First-principles data

[r²SCAN] LaScAu4 (P4/mmm): shear elastic modulus = 33.1 GPa, E-modulus = 89.7 GPa, lateral contraction ratio ν = 0.35, mass density = 12.8 g cm⁻³, incompressibility K = 101 GPa, universal anisotropy = 0.63
[r²SCAN] Ag₂Cr₂O₇ (silver dichromate) (C2/m, No. 12): shear elastic modulus = 15.9 GPa, E-modulus = 43.3 GPa, lateral contraction ratio ν = 0.36, mass density = 4.53 g cm⁻³, incompressibility K = 50.6 GPa, universal anisotropy = 2.2 [lab value: Ag2Cr2O7 (P-1): density = 4.77 g/cm³]
[r²SCAN] Al₂Zn₂YCa (P-3m1, No. 164): shear elastic modulus = 44.8 GPa, E-modulus = 106 GPa, lateral contraction ratio ν = 0.19, mass density = 4.04 g cm⁻³, incompressibility K = 53.8 GPa, universal anisotropy = 0.77
[r²SCAN] Ti₂SrBaN₄ (P4mm, No. 99): shear elastic modulus = 52.5 GPa, E-modulus = 137 GPa, lateral contraction ratio ν = 0.31, mass density = 5.12 g cm⁻³, incompressibility K = 113 GPa, universal anisotropy = 2.0
[r2SCAN+rVV10] OsCl₂F₂ (Cmmm, No. 65): shear elastic modulus = 17.8 GPa, E-modulus = 43.9 GPa, lateral contraction ratio ν = 0.24, mass density = 5.70 g cm⁻³, incompressibility K = 21.4 GPa, universal anisotropy = 3.2
[r²SCAN] CuCo₂Ge (I4/mmm, No. 139): shear elastic modulus = 79.0 GPa, E-modulus = 205 GPa, lateral contraction ratio ν = 0.30, mass density = 9.28 g cm⁻³, incompressibility K = 171 GPa, universal anisotropy = 1.7
[r²SCAN] Sr2Ti6O11N2 (Cm): shear elastic modulus = 63.6 GPa, E-modulus = 166 GPa, lateral contraction ratio ν = 0.31, mass density = 4.22 g cm⁻³, incompressibility K = 139 GPa, universal anisotropy = 0.51
[r²SCAN] CrB-type vanadium monoboride: shear elastic modulus = 247 GPa, E-modulus = 577 GPa, lateral contraction ratio ν = 0.17, mass density = 5.72 g cm⁻³, incompressibility K = 288 GPa, universal anisotropy = 0.13 [lab value: density = 5.44 g/cm³ (CrB type, pycnometry)]
[r²SCAN] La₅SrN₆ (C2/m, No. 12): shear elastic modulus = 32.6 GPa, E-modulus = 89.3 GPa, lateral contraction ratio ν = 0.37, mass density = 6.48 g cm⁻³, incompressibility K = 113 GPa, universal anisotropy = 7.5
[r2SCAN+rVV10] In₂SiTe₆ (C2/c, No. 15): shear elastic modulus = 10.5 GPa, E-modulus = 26.0 GPa, lateral contraction ratio ν = 0.24, mass density = 5.04 g cm⁻³, incompressibility K = 11.4 GPa, universal anisotropy = 3.3
[r²SCAN] SnGa₂Ni₉ (P4/mmm, No. 123): shear elastic modulus = 89.5 GPa, E-modulus = 233 GPa, lateral contraction ratio ν = 0.30, mass density = 9.40 g cm⁻³, incompressibility K = 196 GPa, universal anisotropy = 0.79
[r²SCAN] Ag9Au2Zn (P4/mmm): shear elastic modulus = 28.8 GPa, E-modulus = 79.4 GPa, lateral contraction ratio ν = 0.38, mass density = 11.6 g cm⁻³, incompressibility K = 111 GPa, universal anisotropy = 1.5
[r²SCAN] Sc3MgRh4 (R-3m): shear elastic modulus = 64.5 GPa, E-modulus = 169 GPa, lateral contraction ratio ν = 0.31, mass density = 7.38 g cm⁻³, incompressibility K = 144 GPa, universal anisotropy = 0.06
[r²SCAN] Sr₃WO₆ (tristrontium tungstate) (R-3, No. 148): shear elastic modulus = 38.5 GPa, E-modulus = 103 GPa, lateral contraction ratio ν = 0.33, mass density = 5.63 g cm⁻³, incompressibility K = 103 GPa, universal anisotropy = 0.33
[r2SCAN+rVV10] MnY₃Te (P2₁/m, No. 11): shear elastic modulus = 31.7 GPa, E-modulus = 80.2 GPa, lateral contraction ratio ν = 0.27, mass density = 5.51 g cm⁻³, incompressibility K = 57.1 GPa, universal anisotropy = 0.33
[r²SCAN] Ga₅Pd₅Y₂ (Pmmm, No. 47): shear elastic modulus = 48.7 GPa, E-modulus = 129 GPa, lateral contraction ratio ν = 0.33, mass density = 8.43 g cm⁻³, incompressibility K = 124 GPa, universal anisotropy = 0.09
[r²SCAN] ZnGdSbO (P4/nmm, No. 129): shear elastic modulus = 30.8 GPa, E-modulus = 80.8 GPa, lateral contraction ratio ν = 0.31, mass density = 7.53 g cm⁻³, incompressibility K = 70.4 GPa, universal anisotropy = 1.5
[r2SCAN+U] V₂NbO₆ (P1, No. 1): shear elastic modulus = 72.6 GPa, E-modulus = 187 GPa, lateral contraction ratio ν = 0.29, mass density = 4.69 g cm⁻³, incompressibility K = 147 GPa, universal anisotropy = 0.50
[r²SCAN] Sr2Cu3O4Br2 (I4/mmm): shear elastic modulus = 30.4 GPa, E-modulus = 78.5 GPa, lateral contraction ratio ν = 0.29, mass density = 4.86 g cm⁻³, incompressibility K = 44.8 GPa, universal anisotropy = 3.1
[r²SCAN] Zn₃PtPd₂Zr₃ (P-62m, No. 189): shear elastic modulus = 41.9 GPa, E-modulus = 115 GPa, lateral contraction ratio ν = 0.37, mass density = 9.35 g cm⁻³, incompressibility K = 143 GPa, universal anisotropy = 0.76
[r²SCAN] Sc₄C₂Bi (R-3m, No. 166): shear elastic modulus = 45.8 GPa, E-modulus = 118 GPa, lateral contraction ratio ν = 0.28, mass density = 5.28 g cm⁻³, incompressibility K = 88.7 GPa, universal anisotropy = 1.9
[r2SCAN+rVV10] montroydite (mercuric oxide): shear elastic modulus = 15.8 GPa, E-modulus = 43.0 GPa, lateral contraction ratio ν = 0.36, mass density = 11.2 g cm⁻³, incompressibility K = 47.4 GPa, universal anisotropy = 1.3 [lab value: density = 11.14 g/cm³ (298 K), bulk modulus = 44 GPa (powder, high-pressure X-ray diffraction)]
[r²SCAN] CoZr₂Si₂ (C2/m, No. 12): shear elastic modulus = 106 GPa, E-modulus = 261 GPa, lateral contraction ratio ν = 0.23, mass density = 6.18 g cm⁻³, incompressibility K = 160 GPa, universal anisotropy = 0.15
[r²SCAN] VTa₂B₆ (P6/mmm, No. 191): shear elastic modulus = 221 GPa, E-modulus = 526 GPa, lateral contraction ratio ν = 0.19, mass density = 10.1 g cm⁻³, incompressibility K = 280 GPa, universal anisotropy = 0.32
[r²SCAN] ZnPdRhCa₂ (Imm2, No. 44): shear elastic modulus = 31.4 GPa, E-modulus = 82.6 GPa, lateral contraction ratio ν = 0.32, mass density = 5.72 g cm⁻³, incompressibility K = 73.4 GPa, universal anisotropy = 0.52
[r²SCAN] In₃ZnSr₂ (Cm, No. 8): shear elastic modulus = 28.8 GPa, E-modulus = 70.0 GPa, lateral contraction ratio ν = 0.21, mass density = 5.76 g cm⁻³, incompressibility K = 40.6 GPa, universal anisotropy = 0.22
[r²SCAN] Mo₂GdCsO₈ (P2/c, No. 13): shear elastic modulus = 14.9 GPa, E-modulus = 39.4 GPa, lateral contraction ratio ν = 0.33, mass density = 5.12 g cm⁻³, incompressibility K = 34.9 GPa, universal anisotropy = 2.2
[r2SCAN+U+rVV10] Mn₃CaCl₈ (R-3m, No. 166): shear elastic modulus = 12.2 GPa, E-modulus = 31.1 GPa, lateral contraction ratio ν = 0.27, mass density = 2.82 g cm⁻³, incompressibility K = 19.9 GPa, universal anisotropy = 2.2
[r²SCAN] Mo₄LaNa₅O₁₆ (I4₁/a, No. 88): shear elastic modulus = 21.0 GPa, E-modulus = 55.5 GPa, lateral contraction ratio ν = 0.32, mass density = 3.85 g cm⁻³, incompressibility K = 51.4 GPa, universal anisotropy = 0.14
[r²SCAN] Ni₄NbMg (F-43m, No. 216): shear elastic modulus = 89.5 GPa, E-modulus = 232 GPa, lateral contraction ratio ν = 0.29, mass density = 7.75 g cm⁻³, incompressibility K = 187 GPa, universal anisotropy = 0.24
[r²SCAN] Ca2PdAlO6 (P21/c): shear elastic modulus = 84.0 GPa, E-modulus = 218 GPa, lateral contraction ratio ν = 0.30, mass density = 4.79 g cm⁻³, incompressibility K = 179 GPa, universal anisotropy = 0.15
[r²SCAN] Ti3Si (I4/mmm): shear elastic modulus = 74.9 GPa, E-modulus = 190 GPa, lateral contraction ratio ν = 0.27, mass density = 4.56 g cm⁻³, incompressibility K = 138 GPa, universal anisotropy = 2.0